* alpha-GeTe (R3m): rSCAN (remark: without LO-TO splitting) top zone-centre optical mode 161 cm-1; vs observed: highest zone-centre phonon = 123 cm⁻¹ (Raman)
* Al₂SbBr (Cm): PET-OMAD-S+D3(BJ) (machine-learned potential) (remark: without LO-TO splitting) top zone-centre optical mode 375 cm-1
* W₂HfGe₃Si₃ (I4mm): PET-OMat-S (machine-learned potential) (remark: without LO-TO splitting) top zone-centre optical mode 388 cm-1
* Al₂AgCo (P4/mmm), uniaxial strain ε = -1% along [001]: MACE-MPA-0 (machine-learned potential) (remark: without LO-TO splitting) top zone-centre optical mode 350 cm-1
* FeZnYO₄ (R3m): PET-OMat-S (machine-learned potential) (remark: without LO-TO splitting) top zone-centre optical mode 627 cm-1
* In5NP3As (Cm): GFN1-xTB (tight binding) (remark: without LO-TO splitting) top zone-centre optical mode 408 cm-1
* rock-salt gallium(III) nitride (Fm-3m): PET-OMAD-S (machine-learned potential) (remark: without LO-TO splitting) top zone-centre optical mode 263 cm-1; vs observed: GaN (F-43m): highest zone-centre phonon = 552 cm⁻¹
* Ni₂CoPtSi₄ (Pm): PET-OMat-S (machine-learned potential) (remark: without LO-TO splitting) top zone-centre optical mode 433 cm-1
* B2 cobalt monoaluminide: SevenNet-0 (machine-learned potential) (remark: without LO-TO splitting) top zone-centre optical mode 247 cm-1
* boron monoarsenide (P6₃mc), fixed BP cell: PET-OMAD-S (machine-learned potential) (remark: without LO-TO splitting) top zone-centre optical mode 851 cm-1; vs observed: unstrained BAs (zinc blende, F-43m): highest zone-centre phonon = 697.7 cm⁻¹ (single crystal, Raman spectroscopy)
* SnGeTe2 (R3m): DFT (PBE) (remark: without LO-TO splitting) top zone-centre optical mode 150 cm-1
* B2 NiAl (Pm-3m), on the lattice of NiGa: DFT (PBE) (remark: doubtful: differences from other cells or methods may come from unequal k-meshes, smearings or other settings; without LO-TO splitting) top zone-centre optical mode 275 cm-1
* BaPd5 (P6/mmm): DFT-LDA (remark: without LO-TO splitting) top zone-centre optical mode 240 cm-1
* 2H-NbLiS₂, uniaxial strain ε = -2.4% along [11-20]: DFT (PBEsol) (remark: without LO-TO splitting) top zone-centre optical mode 474 cm-1
* TlGa2P3 (I-4m2): DFT (PBE) (remark: without LO-TO splitting) top zone-centre optical mode 336 cm-1
* AlYPAs (R3m), fixed InAlPAs cell: DFT-LDA (remark: without LO-TO splitting) top zone-centre optical mode 394 cm-1
* GaInSc₂Se₆ (P-3m1): r2SCAN meta-GGA (remark: without LO-TO splitting) top zone-centre optical mode 328 cm-1
* AgI (Fm-3m): DFT (PBEsol) (remark: without LO-TO splitting) top zone-centre optical mode 67 cm-1; vs observed: AgI (P63mc): highest zone-centre phonon = 112 cm⁻¹ (nanostructure, Raman scattering)
* ScBN₂ (P-3m1): PET-OMat-S (machine-learned potential) (remark: without LO-TO splitting) top zone-centre optical mode 746 cm-1
* MoZrO₅ (Pm): PET-MAD-S 1.6 (machine-learned potential) (remark: without LO-TO splitting) top zone-centre optical mode 890 cm-1
* rutile titania (P4₂/mnm), +3% (100) biaxial strain, out-of-plane dimension fixed: rigid-ion Morse (force field) (remark: without LO-TO splitting) top zone-centre optical mode 814 cm-1; vs observed: unstrained TiO2 (rutile, P42/mnm): highest zone-centre phonon = 826 cm⁻¹ (Raman)
* CuAu-ordered GaAlAs₂: DFT (PBE) (remark: without LO-TO splitting) top zone-centre optical mode 358 cm-1
* NbTiSi₂ (Pmmm), uniaxial strain ε = -3% along [010]: DFT-LDA (remark: without LO-TO splitting) top zone-centre optical mode 412 cm-1
* Zr₂SSe₃ (P3m1): GFN1-xTB (tight binding) (remark: doubtful: it relaxed to a cell whose proportions differ from the given one's by over 8%; without LO-TO splitting) top zone-centre optical mode 284 cm-1
* Co₈NbTi₃ (R3m): SevenNet-l3i5 (machine-learned potential) (remark: without LO-TO splitting) top zone-centre optical mode 331 cm-1
* tetragonal tungsten silicide (I4/mmm), (001) biaxial strain, ε = -1.2%: WC (remark: without LO-TO splitting) top zone-centre optical mode 448 cm-1; vs observed: WSi2 (I4/mmm): highest zone-centre phonon = 450 cm⁻¹ (film, Raman scattering)
* Ga₂AlN₃ (Imm2): MACE-MPA-0+D3(BJ) (machine-learned potential) (remark: without LO-TO splitting) top zone-centre optical mode 703 cm-1
* Al₄SbPAs₂ (Pm), +1.5% [001] uniaxial strain, lateral dimensions fixed: GFN1-xTB (tight binding) (remark: without LO-TO splitting) top zone-centre optical mode 400 cm-1
* wurtzite BP (P63mc): PET-OMat-S (machine-learned potential) (remark: without LO-TO splitting) top zone-centre optical mode 799 cm-1; vs observed: BP (zinc blende, F-43m): highest zone-centre phonon = 794 cm⁻¹ (300 K, Raman scattering)
* TaSSe (P-6m2): rev-vdW-DF2 (remark: without LO-TO splitting) top zone-centre optical mode 389 cm-1
* AlGa₄NP₄ (R3m): PET-OMat-S (machine-learned potential) (remark: without LO-TO splitting) top zone-centre optical mode 563 cm-1
* TlYTe2 (I4/mcm): DFT (PBEsol) (remark: without LO-TO splitting) top zone-centre optical mode 185 cm-1